Computed values

KHP2O6 (R32) was studied in PBE+D3(BJ), where its heat of formation equals -1.05 eV per atom.
Within rSCAN, InAlO3 (Cm) (remark: doubtful: it includes the strain energy of another functional's geometry) is found to have a heat of formation of -2.48 eV per atom.
Within revPBE, Hf3SiO8 (P-43m) is found to have a heat of formation of -3.10 eV per atom.
Within MS2, ZrHf3O8 (I-42d) (remark: doubtful: it includes the strain energy of another functional's geometry) is found to have a heat of formation of -3.67 eV per atom.
MgSnO3 (R32) was studied in r²SCAN+rVV10 (remark: doubtful: it includes the strain energy of another functional's geometry), where its heat of formation equals -2.45 eV per atom.
Zn2SnGeO6 (R3) was studied in GGA-PBE, where its heat of formation equals -1.52 eV per atom.
VS2 (Pa-3) was studied in MACE-MPA-0 (machine-learned potential), where its heat of formation equals -0.66 eV per atom.
IrPdGe (P4/nmm) was studied in GGA-PBE, where its heat of formation equals -0.24 eV per atom.
Within GGA-PBEsol, LuLaIr6B4 (P6/mmm) is found to have a heat of formation of -0.64 eV per atom.
Within r²SCAN+rVV10, PbGe3Se4 (Pm) is found to have a heat of formation of -0.30 eV per atom.
Within SCAN, Pb5P (R32) (remark: doubtful: it includes the strain energy of another functional's geometry) is found to have a heat of formation of 0.21 eV per atom.
Within TPSS, HfTi3 (Pmmm) (remark: doubtful: it includes the strain energy of another functional's geometry) is found to have a heat of formation of 0.08 eV per atom.
In4P2BiSb (R3m) was studied in MACE-MPA-0 (machine-learned potential), where its heat of formation equals -0.08 eV per atom.
In2Al2Sb3As (R3m) was studied in GGA-PBEsol (remark: doubtful: it includes the strain energy of another functional's geometry), where its heat of formation equals -0.12 eV per atom.
Within PET-OMat-S (machine-learned potential), ε-FeSi-type NiSi is found to have a heat of formation of -0.40 eV per atom. Measurements on NiSi (Pnma) find a formation enthalpy of -20.6 kcal/mol (298 K).
Within GGA-PBE, Co3Pd (Imm2) (FM) (remark: doubtful: it includes the strain energy of another functional's geometry) is found to have a heat of formation of 0.10 eV per atom.
Within PBE+U, Ba2RuMnO6 (C2/m) is found to have a heat of formation of -2.39 eV per atom.
BaMn2SbBi (P3m1) was studied in MACE-MPA-0 (machine-learned potential), where its heat of formation equals -0.15 eV per atom.
Hf4Co7Ge6 (Im-3m) was studied in DFT-LDA (remark: doubtful: it includes the strain energy of another functional's geometry), where its heat of formation equals -0.71 eV per atom.
SnSiSe4 (Cmmm) was studied in rSCAN (remark: doubtful: it includes the strain energy of another functional's geometry), where its heat of formation equals -0.12 eV per atom.
Within PBE+D3(BJ), PtS2 (P-3m1) is found to have a heat of formation of -0.46 eV per atom. Measurements on it find a formation enthalpy of -108.8 kJ/mol.
NaSb (P63/mmc) was studied in PET-OMat-S (machine-learned potential), where its heat of formation equals 0.31 eV per atom. In the lab, NaSb (P21/c) shows a formation enthalpy of -64 kJ/mol, or -0.33 eV/atom (298 K, thermochemical tables).
Within GGA-PBEsol, MnCoPt3Ni3 (P-4m2) (remark: doubtful: it includes the strain energy of another functional's geometry) is found to have a heat of formation of -0.12 eV per atom.
Within vdW-DF-C09, In2GaAlO6 (P-6m2) (remark: doubtful: it includes the strain energy of another functional's geometry) is found to have a heat of formation of -2.19 eV per atom.